First-principles data

WVO4 (Cmmm) / PET-OMat-S (machine-learned potential) (remark: doubtful: it relaxed to a cell whose proportions differ from the given one's by over 8%) / G_VRH 81.42 GPa / isotropic Young's modulus in the Voigt–Reuss–Hill (VRH) scheme 216.4 GPa / polycrystalline Poisson's ratio ν (Hill average) 0.329 / longitudinal wave velocity of the polycrystalline aggregate 6.654 km s⁻¹ / isotropic aggregate VS 3.361 km s⁻¹ / Debye temperature (elastic) 497.4 K
NbAs (I4_1md) / RPBE / G_VRH 84.17 GPa / isotropic Young's modulus in the Voigt–Reuss–Hill (VRH) scheme 213.6 GPa / elastic stiffness constant C11 254.8 GPa / elastic stiffness constant C12 132.1 GPa / elastic stiffness constant C13 104.6 GPa / elastic stiffness constant C33 206.8 GPa
ordered Hg0.5Cd0.5Te (R3m) / Stillinger-Weber (force field) / G_VRH 17.08 GPa / isotropic Young's modulus in the Voigt–Reuss–Hill (VRH) scheme 45.17 GPa / elastic stiffness constant C11 67.39 GPa / elastic stiffness constant C12 31.20 GPa / elastic stiffness constant C13 28.83 GPa / elastic stiffness constant C33 69.61 GPa
InScN2 (P4/mmm) / PET-MAD-S 1.6 (machine-learned potential) / G_VRH 125.4 GPa / isotropic Young's modulus in the Voigt–Reuss–Hill (VRH) scheme 310.0 GPa / elastic stiffness constant C11 391.4 GPa / elastic stiffness constant C12 76.32 GPa / elastic stiffness constant C13 125.5 GPa / elastic stiffness constant C33 324.8 GPa
Sr2ZrHfO6 (P4mm) / MACE-MPA-0 (machine-learned potential) / G_VRH 61.27 GPa / isotropic Young's modulus in the Voigt–Reuss–Hill (VRH) scheme 160.7 GPa / energy difference ΔE with respect to the P4/mmm phase -2.19 meV per atom / polycrystalline Poisson's ratio ν (Hill average) 0.311 / longitudinal wave velocity of the polycrystalline aggregate 6.023 km s⁻¹ / isotropic aggregate VS 3.152 km s⁻¹
TaHf2C3 (Immm) / PET-OMat-S (machine-learned potential) / G_VRH 185.8 GPa / isotropic Young's modulus in the Voigt–Reuss–Hill (VRH) scheme 449.2 GPa
ScAl3O6 (R3) / rigid-ion Morse (force field) / G_VRH 111.8 GPa / isotropic Young's modulus in the Voigt–Reuss–Hill (VRH) scheme 291.7 GPa / elastic stiffness constant C11 442.0 GPa / elastic stiffness constant C12 183.1 GPa / elastic stiffness constant C13 145.0 GPa / elastic stiffness constant C33 413.8 GPa
Mn5CdSe (P4/mmm) / PET-OMat-S (machine-learned potential) / G_VRH 28.42 GPa / isotropic Young's modulus in the Voigt–Reuss–Hill (VRH) scheme 69.65 GPa / elastic stiffness constant C11 68.54 GPa / elastic stiffness constant C12 43.73 GPa / elastic stiffness constant C13 26.14 GPa / elastic stiffness constant C33 57.57 GPa
cubic SnTe / LDA / G_VRH 33.48 GPa / isotropic Young's modulus in the Voigt–Reuss–Hill (VRH) scheme 81.83 GPa / polycrystalline Poisson's ratio ν (Hill average) 0.222 / longitudinal wave velocity of the polycrystalline aggregate 3.741 km s⁻¹ / isotropic aggregate VS 2.236 km s⁻¹ / Debye temperature (elastic) 235.7 K; vs measured: shear modulus = 19.7 GPa (ultrasonic pulse echo), Young's modulus = 51.2 GPa (ultrasonic pulse echo), Poisson's ratio = 0.267 (isotropic average of measured elastic constants), longitudinal speed of sound = 3005 m/s, transverse speed of sound = 1750 m/s (ultrasonic pulse echo), Debye temperature = 130 K (calorimetric, specific heat)
3C-SiC / PBEsol / G_VRH 185.4 GPa / isotropic Young's modulus in the Voigt–Reuss–Hill (VRH) scheme 435.5 GPa / energy difference ΔE with respect to the wurtzite phase -2.34 meV per atom / polycrystalline Poisson's ratio ν (Hill average) 0.174 / Vickers hardness (empirical model) 28.00 GPa; vs measured: shear modulus = 192 GPa (zinc blende (3C, beta), quoted earlier experiment), Young's modulus = 460 GPa (β, single crystal, nanoindentation), Poisson's ratio = 0.21 (beta, polycrystal, 298 K, CVD), Knoop hardness = 2540 kgf/mm² (beta, CVD, 500 g load)
Zr2Nb2Si3Ge (Pm) / PET-MAD-S 1.6 (machine-learned potential) / G_VRH 90.07 GPa / isotropic Young's modulus in the Voigt–Reuss–Hill (VRH) scheme 225.6 GPa / polycrystalline Poisson's ratio ν (Hill average) 0.252 / longitudinal wave velocity of the polycrystalline aggregate 6.444 km s⁻¹ / isotropic aggregate VS 3.709 km s⁻¹ / Debye temperature (elastic) 480.3 K
ordered In0.25Ga0.75S (P3m1) / PET-OMat-S+D3(BJ) (machine-learned potential) / G_VRH 20.58 GPa / isotropic Young's modulus in the Voigt–Reuss–Hill (VRH) scheme 51.03 GPa / elastic stiffness constant C11 99.96 GPa / elastic stiffness constant C12 28.11 GPa / elastic stiffness constant C13 10.62 GPa / elastic stiffness constant C33 36.58 GPa
In3Ga3As4Sb2 (Cm) / PET-MAD-S 1.6+D3(BJ) (machine-learned potential) / G_VRH 29.59 GPa / isotropic Young's modulus in the Voigt–Reuss–Hill (VRH) scheme 75.49 GPa / polycrystalline Poisson's ratio ν (Hill average) 0.276 / Vickers hardness (empirical model) 4.468 GPa / longitudinal wave velocity of the polycrystalline aggregate 4.132 km s⁻¹ / isotropic aggregate VS 2.300 km s⁻¹
B2 FeSi / SevenNet-l3i5 (machine-learned potential) / G_VRH 49.73 GPa / isotropic Young's modulus in the Voigt–Reuss–Hill (VRH) scheme 139.1 GPa / energy difference ΔE with respect to the P213 phase 63.48 meV per atom; vs measured: FeSi (P213): shear modulus = 116.5 GPa (ultrasonic interferometry with synchrotron X-rays), Young's modulus = 310 GPa
Sc3YAlN5 (R3m) / PBE / G_VRH 128.3 GPa / isotropic Young's modulus in the Voigt–Reuss–Hill (VRH) scheme 315.1 GPa / elastic stiffness constant C11 369.7 GPa / elastic stiffness constant C12 118.0 GPa / elastic stiffness constant C13 86.76 GPa / elastic stiffness constant C33 417.2 GPa
ScSi2NbO8 (I-4m2) / MACE-MPA-0 (machine-learned potential) / G_VRH 86.53 GPa / isotropic Young's modulus in the Voigt–Reuss–Hill (VRH) scheme 226.7 GPa / elastic stiffness constant C11 339.3 GPa / elastic stiffness constant C12 72.33 GPa / elastic stiffness constant C13 140.8 GPa / elastic stiffness constant C33 445.5 GPa
AlTa3Co8 (P3m1) / MACE-MPA-0 (machine-learned potential) / G_VRH 60.64 GPa / isotropic Young's modulus in the Voigt–Reuss–Hill (VRH) scheme 166.1 GPa / elastic stiffness constant C11 322.8 GPa / elastic stiffness constant C12 170.2 GPa / elastic stiffness constant C13 157.3 GPa / elastic stiffness constant C33 300.9 GPa
Heusler Ni2MnSb (Fm-3m) / PET-OMat-S (machine-learned potential) / G_VRH 24.15 GPa / isotropic Young's modulus in the Voigt–Reuss–Hill (VRH) scheme 68.22 GPa / elastic stiffness constant C11 133.8 GPa / elastic stiffness constant C12 128.2 GPa / elastic stiffness constant C44 67.62 GPa / polycrystalline Poisson's ratio ν (Hill average) 0.413
Sc3AlN4 (P4/mmm) / PBE+D3(BJ)-ATM / G_VRH 166.3 GPa / isotropic Young's modulus in the Voigt–Reuss–Hill (VRH) scheme 395.8 GPa / elastic stiffness constant C11 438.7 GPa / elastic stiffness constant C12 73.82 GPa / elastic stiffness constant C13 119.1 GPa / elastic stiffness constant C33 413.3 GPa
ZrNb4TaN6 (P3m1) / PET-OMat-S (machine-learned potential) / G_VRH 84.31 GPa / isotropic Young's modulus in the Voigt–Reuss–Hill (VRH) scheme 228.5 GPa / elastic stiffness constant C11 364.8 GPa / elastic stiffness constant C12 193.3 GPa / elastic stiffness constant C13 229.8 GPa / elastic stiffness constant C33 327.8 GPa
cubic SrTiO3 / LDA / G_VRH 128.8 GPa / isotropic Young's modulus in the Voigt–Reuss–Hill (VRH) scheme 318.4 GPa / elastic stiffness constant C11 386.3 GPa / elastic stiffness constant C12 108.1 GPa / elastic stiffness constant C44 122.4 GPa; vs measured: shear modulus = 116.78 GPa (perovskite, cubic, 298 K, Hill average of single-crystal constants, ultrasonic pulse), Young's modulus = 285 GPa, C11 = 315.6 GPa (single crystal, 300 K), C12 = 102.7 GPa (cubic, single crystal, 298 K), C44 = 125 GPa (cubic perovskite, resonant ultrasound spectroscopy)
AgTiAl2 (P-6m2) / PET-OMat-S (machine-learned potential) / G_VRH 55.19 GPa / isotropic Young's modulus in the Voigt–Reuss–Hill (VRH) scheme 141.5 GPa / elastic stiffness constant C11 166.1 GPa / elastic stiffness constant C12 69.74 GPa / elastic stiffness constant C13 80.70 GPa / elastic stiffness constant C33 179.0 GPa
AgAuSn8 (C222) / PET-OMat-S (machine-learned potential) / G_VRH 7.98 GPa / isotropic Young's modulus in the Voigt–Reuss–Hill (VRH) scheme 22.72 GPa / polycrystalline Poisson's ratio ν (Hill average) 0.423 / longitudinal wave velocity of the polycrystalline aggregate 2.760 km s⁻¹ / isotropic aggregate VS 1.008 km s⁻¹ / Debye temperature (elastic) 114.3 K
ZnSO4 (F-43m) / MACE-MPA-0+D3(BJ) (machine-learned potential) / G_VRH 9.34 GPa / isotropic Young's modulus in the Voigt–Reuss–Hill (VRH) scheme 26.76 GPa / elastic stiffness constant C11 73.56 GPa / elastic stiffness constant C12 63.35 GPa / elastic stiffness constant C44 13.97 GPa / polycrystalline Poisson's ratio ν (Hill average) 0.433
HgMnTe2 (R3m) / PET-OMat-S (machine-learned potential) (remark: not the ground state) / G_VRH 12.47 GPa / isotropic Young's modulus in the Voigt–Reuss–Hill (VRH) scheme 33.43 GPa / elastic stiffness constant C11 56.10 GPa / elastic stiffness constant C12 27.37 GPa / elastic stiffness constant C13 22.90 GPa / elastic stiffness constant C33 56.14 GPa
Al3PSb2 (Imm2), on the lattice of Ga3PSb2 / LDA / G_VRH 37.11 GPa / isotropic Young's modulus in the Voigt–Reuss–Hill (VRH) scheme 94.62 GPa / polycrystalline Poisson's ratio ν (Hill average) 0.275 / longitudinal wave velocity of the polycrystalline aggregate 5.491 km s⁻¹ / isotropic aggregate VS 3.059 km s⁻¹
Fe3Pt5 (Pm) / EAM (force field) / G_VRH 62.28 GPa / isotropic Young's modulus in the Voigt–Reuss–Hill (VRH) scheme 170.7 GPa / polycrystalline Poisson's ratio ν (Hill average) 0.370 / longitudinal wave velocity of the polycrystalline aggregate 4.133 km s⁻¹ / isotropic aggregate VS 1.878 km s⁻¹ / Debye temperature (elastic) 265.1 K
NiFe2 (C2/m) / MEAM (force field) (remark: doubtful: it relaxed to a cell whose proportions differ from the given one's by over 8%) / G_VRH 57.36 GPa / isotropic Young's modulus in the Voigt–Reuss–Hill (VRH) scheme 154.9 GPa / highest Γ-point phonon frequency of the simulation cell 269.4 1/cm / polycrystalline Poisson's ratio ν (Hill average) 0.350 / longitudinal wave velocity of the polycrystalline aggregate 5.547 km s⁻¹ / isotropic aggregate VS 2.662 km s⁻¹
ZrFePd (Imma) / PET-OMat-S (machine-learned potential) / G_VRH 51.60 GPa / isotropic Young's modulus in the Voigt–Reuss–Hill (VRH) scheme 137.4 GPa / polycrystalline Poisson's ratio ν (Hill average) 0.331 / longitudinal wave velocity of the polycrystalline aggregate 4.866 km s⁻¹ / isotropic aggregate VS 2.445 km s⁻¹ / Debye temperature (elastic) 322.3 K
ordered Cd0.75Zn0.25S (P-43m) / SevenNet-0 (machine-learned potential) / G_VRH 17.57 GPa / isotropic Young's modulus in the Voigt–Reuss–Hill (VRH) scheme 47.73 GPa / elastic stiffness constant C11 69.34 GPa / elastic stiffness constant C12 49.47 GPa / elastic stiffness constant C44 25.73 GPa / polycrystalline Poisson's ratio ν (Hill average) 0.358
Ba2AlNbO6 (Fm-3m) / PBEsol / G_VRH 104.4 GPa / isotropic Young's modulus in the Voigt–Reuss–Hill (VRH) scheme 260.9 GPa / polycrystalline Poisson's ratio ν (Hill average) 0.250 / longitudinal wave velocity of the polycrystalline aggregate 6.925 km s⁻¹ / isotropic aggregate VS 4.000 km s⁻¹
CdHgSTe (P3m1) / Stillinger-Weber (force field) / G_VRH 20.67 GPa / isotropic Young's modulus in the Voigt–Reuss–Hill (VRH) scheme 54.63 GPa / elastic stiffness constant C11 78.80 GPa / elastic stiffness constant C12 39.47 GPa / elastic stiffness constant C13 34.35 GPa / elastic stiffness constant C33 85.62 GPa